DFT results

Compound  Symmetry  Case  Method  Remark  Result  measured
CmAs  Fm-3m  (001) surface, 11.6 Å film  optB86b-vdW+SOC  -  DOS within ~0.2 eV of E_F 0.194 states/eV per atom; largest single-site spin moment (m_max) 6.460 μB; largest absolute orbital contribution to an atom's magnetic moment 0.112 μB  -
In4NAs3  Amm2, no. 38  neutral vacancy on the In sublattice (VIn) (next to 2 N), 32-atom cell, from the pure elements  DFT-PBEsol  -  formation energy E_f 2.26 eV  -
Ta4PdIr11  Amm2, no. 38  close pair  MACE-MPA-0 (machine-learned potential)  -  pair interaction energy (negative = attractive) -0.065 eV  -
NiCu2Sn4  R-3m  Co substituting for Cu, 1 in 8  BEEF-vdW  -  DOS within ~0.4 eV of E_F 0.429 states/eV per atom  -
TlInF3  C2/m  (110) surface, 16.7 Å film  DFT-r2SCAN  -  electron affinity (EA) 3.24 eV  -
Sc3Ga4Ge2 (10-10)  P-62m, no. 189  17.8 Å film  DFT (LDA)  -  DOS within ~0.2 eV of E_F 0.559 states/eV per atom  -
TaPtS2Se2  -  sheet  DFT-PBEsol  doubtful  vacuum work function 4.75 eV  -
Hf2MnIr  Fm-3m, no. 225  -  DFT-HSE06  -  DOS within ~0.4 eV of E_F 0.116 states/eV per atom  -
Na3AgAl2B2S8  C2  -  EV93  -  reciprocal of the direction-averaged inverse hole effective mass 1.243 mₑ; median energy of optical transitions 6.843 eV  -
Hf2CuGa  Fm-3m, no. 225  -  DFT-HSE06  -  ν_VRH 0.335  -
Sr2ScBiO6  P2_1/c, no. 14  Hf substitutional on Sc (HfSc), 1 in 4  DFT-HSE06  -  calculated occupied-unoccupied gap 0.000 eV  -
SrPb2F6  Immm, no. 71  neutral Sr interstitial (Sr(i)), 36-atom cell, from the pure elements  DFT-HSE06  -  formation energy E_f -0.69 eV  -
Mg2SSe  I-42d, no. 122  -  DFT-r2SCAN  -  volume 24.4 Å³ per atom  -
Zn2SiO4 phase II  -  -  DFT-r2SCAN  -  volume 11.4 Å³ per atom  Zn2SiO4 (R-3): volume 12.52 Å³/atom (diffraction)
TiMo3N4  P6_3/mmc, no. 194  -  DFT (LDA)  -  DOS within ~0.4 eV of E_F 0.453 states/eV per atom  -
HgBiAs  R3m  -  DFT-PBEsol  without LO-TO splitting  highest-frequency Γ mode without LO–TO splitting 152 cm⁻¹  -
BaPd2PSb  Fmmm, no. 69  S substitutional on P (SP), 1 in 6  DFT-r2SCAN  -  DOS within ~0.4 eV of E_F 0.401 states/eV per atom  -
WTiO4  -  film, in (110) orientation,, about 7 Å thick ({100} on the underlying tetragonal axes), with Se for the outermost O  optPBE-vdW  -  electron affinity (EA) 5.19 eV  -
Mg2HfO4  Fd-3m, no. 227  -  MS0  -  calculated largest E_g near the Fermi energy 5.189 eV; calculated occupied-unoccupied gap 5.189 eV  -
MgB2F8  C2/m, no. 12  isolated sheet, 1 layer  HSE12s  -  calculated energy gap 11.31 eV  -
Hf2InC  R3m, no. 160  Zr substitutional on Hf (ZrHf) (site 1 of 2), 1 in 14  MACE-MPA-0 (machine-learned potential)  -  substitutional energy 0.01 eV  -
HgZn3SeTe3  Amm2  Al substituting for Zn (next to 1 Se and 3 Te), 1 in 12  DFT-r2SCAN  -  calculated largest E_g near the Fermi energy 0.487 eV; calculated occupied-unoccupied gap 0.000 eV  -
Ga2PBi  I-42d  (110) surface, 4.2 Å film  DFT-HSE06  doubtful: it includes the strain energy of another functional's geometry  E_surf 0.39 J/m^2  -
Zr2VN2  C2/m, no. 12  -  DFT-PBEsol  -  Debye temperature (elastic) 620.7 K  -